Simulation summary

## Ta2NbRe (Fm-3m), (111) surface
DFT-r2SCAN results
surface energy: 3.13 J/m²

## GeO (P2$_{1}$2$_{1}$2$_{1}$, #19)
DFT-r2SCAN results
volume: 15.4 Å³ per atom

## K$_{2}$HfSi$_{3}$O$_{9}$ (10$\bar{1}$0) surface (P6$_{3}$/m, #176)
DFT-r2SCAN results
ionization potential: 6.55 eV

## ZrP$_{2}$Se$_{6}$ (R3, #146)
r²SCAN+rVV10 results
bulk modulus: 18 GPa

## Ag$_{2}$CdSiTe$_{3}$Se (Cm, #8)
r²SCAN+rVV10 results
energy of formation: -0.23 eV per atom

## orthorhombic Sr2Si (Pnma)
the RPA on formation and cohesion (on r²SCAN's orbitals) results
cohesive energy by the RPA: 2.95 eV per atom
formation energy by the RPA: -0.44 eV per atom
experiment: formation enthalpy -119.1 kJ/mol (powder, 298 K, Knudsen effusion mass spectrometry and weight loss)

## tetragonal Sn4Pd15Dy (001) (P4/mmm, tetragonal)
DFT-r2SCAN results
surface energy: 1.50 J/m²

## In$_{2}$Te (P4/nmm, #129)
the RPA on the volume (on r²SCAN's orbitals) results
volume by the RPA: 29.71 Å³ per atom